alpha-PbO2-type ZnF2
functional: r2SCAN
volume per atom: 11.3 Å3/atom
lab value: ZnF2 (P42/mnm): volume 11.56 Å³/atom (diffraction)

Ag2CuAsTe4 [I-4]
functional: r2SCAN+rVV10
crystallographic density Dx: 6.15 g/cc
ΔE vs. competing phases: 52 meV/atom
crystal binding energy relative to isolated atoms: 2.92 eV/atom
total density of states (TDOS) at EF: 0.18 per eV per atom